Simulation summary

Q: What does r²SCAN give for neodymium metaborate (NdB<sub>3</sub>O<sub>6</sub>) in C2/c, No. 15?
A: The average volume per atom is 10.2 Å³/atom.
Measurements on it find a volume of 10.18 Å³/atom (diffraction).

Q: What does full matrix elements in PBEsol, on HSE06's bands give for Ca<sub>3</sub>SnTe<sub>4</sub> in P4/mmm, No. 123?
A: The full-matrix-element electron mobility is 160 cm² V⁻¹ s⁻¹ and the μ<sub>p</sub> (full-matrix-element calculation) is 250 cm² V⁻¹ s⁻¹.

Task: estimate the HSE result for HgGa<sub>4</sub>As<sub>4</sub>S in R3m, No. 160.
Answer: computed smallest valence-to-conduction band separation at the same k-point 1.16 eV

Q: What does r²SCAN, from the Fermi surface give for Ti4PbC3 in P63/mmc?
A: The mean intraband plasma frequency is 3.41 eV.

Q: What does r²SCAN give for TbBS<sub>3</sub> in Pna2<sub>1</sub>, No. 33 (remark: 4f moments left out)?
A: The magnetic moment is 0.00 μB per atom.

Q: What does r²SCAN+rVV10 give for LiNbO2 in P63/mmc?
A: The magnetic moment is 0.00 μB per atom.

Task: estimate the HSEsol, of the electrons alone, at long wavelengths result for chalcopyrite BeSnAs2 in I-42d.
Answer: birefringence magnitude 0.097 and optical refractive index 3.300

Q: What does r²SCAN give for the (100) surface plane of BaOs<sub>4</sub>Sb<sub>12</sub> skutterudite?
A: The E<sub>surf</sub> is 0.89 J m-2.

Q: What does r²SCAN+rVV10 give for ScTeSe in Cmcm?
A: The magnetic moment is 0.00 μB per atom.

Q: What does the Boltzmann equation for a metal (r²SCAN, scaled by Ziman's formula, with PBEsol's spin-orbit correction) give for HfZr2C2 in C2/m (spin-orbit: if heavy)?
A: The phonon-limited resistivity at 77 K from the Ziman formula (r2SCAN, including any spin-orbit correction) is 2.01 micro-ohm cm.

Q: What does a learned potential, harmonic, on a structure that the potential relaxed and DFT didn't give for AlCrO3 in R-3?
A: The lowest zone-center optical phonon frequency (MLIP, imaginary shown as negative) is 284 cm-1, the highest Γ-point phonon frequency without LO-TO splitting (machine-learning potential) is 749 cm-1, the phonon ω<sub>min</sub> over cell-doubling q (ML potential, < 0 if imaginary) is 183 cm-1, the frequency of the most unstable phonon mode with a machine-learned interatomic potential (negative, or 0 if all modes are stable) is 0 cm-1, the highest phonon frequency from a machine-learned interatomic potential is 808 cm-1 and the average phonon frequency from a machine-learning interatomic potential is 469 cm-1.

Task: estimate the r²SCAN with the coupling to phonons result for Dy2BC in C2/m.
Answer: Sommerfeld constant from r2SCAN with any spin-orbit coupling correction included 5.06 mJ/(mol K²)